DFT results

At the r²SCAN+U level, UCm3O7 (space group Cmcm) shows a net magnetic moment of 0.00 μB per formula unit.
At the r²SCAN+rVV10 level, AgUBr5 (space group C2/c) shows an electric field gradient (EFG) V_zz at silver nuclei of -12.8 ×10²¹ V/m² and an Ag-site field-gradient asymmetry parameter of 0.05.
According to DFT-r2SCAN, W₆V₃Nb₂ (space group #12) has a ρ × λ (worst axis) of 15.0 ×10⁻¹⁶ Ω m².
According to r²SCAN+rVV10, Ca3AsP (space group C2/c) has a mean Bader atomic volume of calcium of 16.1 Å3, a mean Bader atomic volume of arsenic of 49.5 Å3 and a mean Bader atomic volume of phosphorus of 46.2 Å3.
According to r²SCAN+rVV10, C3H3N3O2 (space group P21/c) has an atomic volume of 9.4 Å³/atom. In experiments on it, the volume is 9.93 Å³/atom (110 K, diffraction).
At the r²SCAN+rVV10 level, NbOIBr (space group #5) shows a hole density-of-states effective mass of 7.1 m_e, an effective density of states in the valence band at 300 K of 4.7e+20 cm^-3 and an E(VB) − E(VB−1) of 0.16 eV.
At the r²SCAN+rVV10 level, C₆H₂KN₃O₇ (space group #11) shows a B_0 of 23 GPa.
According to DFT-HSE06, Cd₂SrNaF₈ (space group #47) has a calculated E_gap of 0.00 eV.
At the DFT-r2SCAN level, Pd3Pt4Zn (space group C2/m) shows a B_0 of 221 GPa.
At the r²SCAN+U level, Ni₂CuSrF₈ (space group #65) shows a B_0 of 83 GPa.
According to DFT-r2SCAN, La2Ir2AsPO2 (space group P4mm) has an unscreened Drude plasma energy of 3.18 eV, an unscreened plasma energy (minimum over polarisation directions) of 0.67 eV, a first (lowest) plasmon energy of 4.35 eV, a transparency window width above the plasmon energy of 0.00 eV, a fraction of incident sunlight absorbed by an opaque specimen of 64 % and a luminous transmittance T_lum for a 10 nm thin film of 46 %.
According to r²SCAN+U+rVV10, CdI2-type MnI₂ has an average Mn Bader charge of 1.21 e and an average I Bader charge of -0.61 e.